compound	space group	system	experiment	functional	remark	result
C6H8N3O5Re	P-1, no. 2	4 GPa	-	r2SCAN+D3(BJ)	-	lattice constant a 4.737 Å; lattice constant b 8.814 Å; lattice constant c 9.864 Å; density 3.261 g/cm³; mean distance to the nearest neighbour 1.225 Å; shortest distance from Re to its first shell of neighbours 1.714 Å
Cs2KIrO6	Fm-3m, no. 225	-	-	HSE06	-	calculated smallest direct gap 1.500 eV
L12 HfPt3	Pm-3m	-	-	HSE12s	-	bulk modulus 253 GPa
AgGaSO	P1, no. 1	ordered, space group P1, 55% unlike pairs	-	r²SCAN	doubtful: a label or description may not fit the structure that was computed	volume 17.1 Å³ per atom
InGaMgO4	R3m, no. 160	under biaxial strain of -1.6% in the (0001) plane	-	r²SCAN	doubtful	hole mass (harmonic mean over directions) 2.649 m_e
ScIrNiGa	P63mc	-	-	HSE06	-	density of states within about 0.2 eV of the Fermi level 0.356 states/eV per atom
CrP2	P-6m2, no. 187	-	-	PBEsol+DMFT	-	calculated band gap 0.22 eV
ordered Sr0.5Ca0.5O	R-3m, no. 166	+2% (0001) biaxial strain, out-of-plane dimension fixed	-	PBEsol	-	hole mass (harmonic mean over directions) 0.888 m_e; energy relative to the unstrained cell 8.365 meV/atom; mean in-plane stress, positive in tension 4.512 GPa
C6N6O3	P21, no. 4	2 GPa	-	rVV10	doubtful	hole mass (harmonic mean over directions) 3.940 m_e
Ti2Cu3	I4/mmm, no. 139	under biaxial strain of -0.5% in the (001) plane	unstrained Ti2Cu3 (I4/mmm): volume = 13.77 Å³/atom (diffraction)	r²SCAN	doubtful	volume 13.6 Å³ per atom
Sn2Ta2O7	C2/m	-	-	r²SCAN	-	hole mass (harmonic mean over directions) 0.889 m_e
CaIrRhO6	P-31m, no. 162	-	-	SOGGA	-	density of states within about 0.4 eV of the Fermi level 0.736 states/eV per atom; spin polarisation near the Fermi level 7.50 %; largest spin moment on one atom 0.614 μB
Ti4CoAu	P4/mmm	-	-	r²SCAN	-	net magnetic moment 0.08 μB per atom
AuAg	I41/amd, no. 141	Fddd symmetry before relaxation	-	r²SCAN	-	density 14.54 g/cm³; mean distance to the nearest neighbour 2.900 Å; lattice constant a 4.139 Å; lattice constant c 8.129 Å; shortest distance from Au to another atom 2.900 Å
Ni3Bi	I4/mmm, no. 139	-	-	PET-OMat-S (machine-learned potential)	-	elastic constant C44 40.15 GPa; Poisson's ratio (Hill average) 0.387; longitudinal speed of sound in a polycrystal 4.082 km/s; transverse speed of sound in a polycrystal 1.752 km/s; elastic Debye temperature 244.7 K
ordered In0.5Ga0.5Te	P3m1, no. 156	-	-	r²SCAN	doubtful: it includes the strain energy of another functional's geometry	formation energy -0.44 eV per atom